Simulation summary

compound; symmetry; case; experimental value; functional; remark; result
La3Zn2Al; P4/mmm; (110) surface, 5.2 Å film; -; HSE; doubtful; E_vac − EF 2.8 eV
γ-Ba4Ta2O9; P63/m; bromine at the oxygen position (Br_{O}) (4-fold site), sublattice concentration 1/18; -; vdW-DF2; -; net spin magnetic moment per cell 1 Bohr magnetons
Ag3Cu; P4/nmm; (100)-oriented surface, thickness t = 8.5 Å; -; LDA; doubtful; density of states within about 0.2 eV of the Fermi energy 0.357 states/eV per atom
CsAgTeCl6; P312; (11-20)-oriented surface, thickness t = 10.4 Å; -; optPBE-vdW; doubtful: it includes the strain energy of another functional's geometry; specific surface energy 0.3 J/m2
In9Ga3SbSe11; Cm; two solute atoms near each other; -; r²SCAN+D3(BJ); -; minimum distance between the two antimony atoms 2.919 Å
BiInMn2O6; R3; magnesium at the manganese position (Mg_{Mn}) (site 1 of 2), sublattice concentration 1/8; -; LDA; -; "net spin magnetic moment per cell 27 Bohr magnetons; maximum local spin moment 4.224 Bohr magnetons"
InAl2B2As5; Cm; (010) surface, 7.5 Å film; -; r²SCAN; -; E_vac − E_CBM 4.2 eV
Sr2Sc2O5; C2/m; (110)-oriented surface, thickness t = 7.7 Å; -; SevenNet-l3i5+D3(BJ) (machine-learned potential); -; specific surface energy 1.3 J/m2
Y5S6; C2/m; -; -; GGA-PBEsol; -; formation energy from the elements -2.2 eV atom⁻¹
AgZnPS4; I-4; (100)-oriented surface, thickness t = 8.5 Å; bulk AgZnPS4 (Pna21): band gap = 2.76 eV (powder, optical gap); r²SCAN; -; calculated lowest direct band-gap energy E_dir 2.748 eV
WMoS2Se2; C2/m; atomically thin sheet, layer count 2; -; r²SCAN; -; VBM depth below vacuum 6.0 eV
Hf2Se; P63/mmc; (0001)-oriented surface, thickness t = 12.2 Å; -; r²SCAN+SOC; -; density of states within about 0.2 eV of the Fermi energy 1.280 states/eV per atom
Ti6PtGe2; P-62m; (10-10) surface, 18.6 Å film; -; r²SCAN; -; specific surface energy 2.2 J/m2
Sr2GeO4; I4/mmm; -; -; GGA-PBEsol; -; electron band mass 0.40 m₀
CdO; Pmmn; neutral oxygen-site vacancy (V_{O}) (site 1 of 2), 24 atoms per supercell; undoped CdO (Fm-3m): optical gap = 2.3 eV (direct); evGW@r²SCAN; doubtful: the k-mesh, or the interpolation on it, may be too coarse; "calculated widest DOS gap near the Fermi level EF 1.126 eV; calculated energy gap between occupied and unoccupied states 1.126 eV"
HT-TiPtGe; -; (010)-oriented surface, thickness t = 7.7 Å; -; r²SCAN+SOC; doubtful: it includes the strain energy of another functional's geometry; specific surface energy 2.0 J/m2